DFT (PBEsol) gives CaF$_{2}$ (Fm$\bar{3}$m) a bulk modulus of 87 GPa. In experiments on it, the bulk modulus is 82.71 GPa (single crystal).
rSCAN gives HfPtSi (F-43m) (-0.75% biaxial strain in the (111) plane) an energy relative to the unstrained cell of 2.142 meV/atom and a mean in-plane stress, positive in tension of -2.454 GPa.
PET-OMat-S (machine-learned potential) predicts that L12 Pt3In (Pm-3m) has a volume of 17 Å³/atom. As measured, Pt3In (Pm-3m) has a volume of 15.86 Å³/atom (diffraction).
DFT (PBEsol) predicts that Ni$_{2}$Ta (I4/mmm) (+1% uniaxial strain along [110]) has a mean transverse strain of -0.225 %.
HSE06@PBE gives antifluorite Na$_{2}$Te (at 4.5 GPa) a calculated smallest direct gap of 3.358 eV.
DFT (PBEsol) gives CaLi$_{2}$GeO$_{4}$ (I$\bar{4}$2m) (+3% biaxial strain in the (001) plane) an elastic constant C33 of 111.1 GPa, an elastic constant C44 of 49.67 GPa, an energy relative to the unstrained cell of 9.782 meV/atom, a mean in-plane stress, positive in tension of 4.790 GPa, a Poisson's ratio (Hill average) of 0.249 and a longitudinal speed of sound in a polycrystal of 6.391 km/s.
PET-OMAD-S (machine-learned potential) gives InTa$_{3}$C (Pm$\bar{3}$m) a shear modulus (Hill average) of 57.49 GPa, a Young's modulus (Hill average) of 157.5 GPa, an elastic constant C11 of 329.1 GPa, an elastic constant C12 of 138.2 GPa, an elastic constant C44 of 40.44 GPa and a Poisson's ratio (Hill average) of 0.370.
GW (G₀W₀@PBE) gives Al$_{3}$InSb$_{2}$As$_{2}$ (P$\bar{4}$m2) a calculated band gap of 1.5 eV.